Computed values

BaAu<sub>2</sub>P<sub>2</sub> [P2<sub>1</sub>/m, monoclinic] by DFT-HSE06 -> volume 21.1 Å³ per atom
RuIrNiAl3 [P4mm] by r2SCAN-L -> volume 12.9 Å³ per atom
Ga4AlAs2N3 [P1] by DFT-PBEsol -> volume 14.9 Å³ per atom
ordered Ga<sub>0.5</sub>In<sub>0.5</sub>As<sub>0.5</sub>Sb<sub>0.5</sub> [P3m1, trigonal], +0.75% biaxial strain in the (11-20) plane by PET-MAD-S 1.6 (machine-learned potential) -> volume 29.0 Å³ per atom
CdTl<sub>4</sub>P<sub>4</sub>S [R3m, rhombohedral] by DFT-PBEsol -> volume 26.7 Å³ per atom
ordered Ga<sub>1.5</sub>Al<sub>0.5</sub>NAs [Cm, monoclinic] by DFT-PBEsol -> volume 16.3 Å³ per atom
AlBNAs [R3m, rhombohedral], -2% biaxial strain in the (11-20) plane by MS2 -> volume 11.9 Å³ per atom
CaCdAsH [P6<sub>3</sub>mc, hexagonal], +0.5% uniaxial strain along [11-20] by GAM -> volume 21.9 Å³ per atom
ordered Sn<sub>0.125</sub>Si<sub>0.875</sub> [R3, rhombohedral], +4.5% biaxial strain in the (0001) plane by MACE-MPA-0 (machine-learned potential) -> volume 21.3 Å³ per atom
Ti6Mn3TlIn2 [Cmmm] by vdW-DF3-opt2 -> volume 15.9 Å³ per atom
NaAg4Br5 [I4/mmm], +1.6% biaxial strain in the (001) plane by DFT-PBEsol -> volume 23.7 Å³ per atom
ordered K<sub>0.5</sub>Na<sub>0.5</sub>BaBr<sub>3</sub> [R3, rhombohedral], +1.5% biaxial strain in the (0001) plane by DFT-PBEsol -> volume 38.6 Å³ per atom
calcite CaCO3 [R-3c] by DFT (LDA) -> volume 11.6 Å³ per atom; vs measured: volume 12.25 Å³/atom (295 K, diffraction)
LaYBi<sub>2</sub> [R-3m, rhombohedral], +1% biaxial strain in the (10-10) plane by DFT-HSE06 -> volume 34.3 Å³ per atom
Y<sub>2</sub>SnMoO<sub>8</sub> [I-4, tetragonal] by DFT-HSE06 -> volume 12.4 Å³ per atom
2H-WS<sub>2</sub>, at 1.5 GPa by vdW-DF-C09 -> volume 17.0 Å³ per atom; vs measured: WS2 (P63/mmc) at ambient pressure: volume 17.68 Å³/atom (diffraction)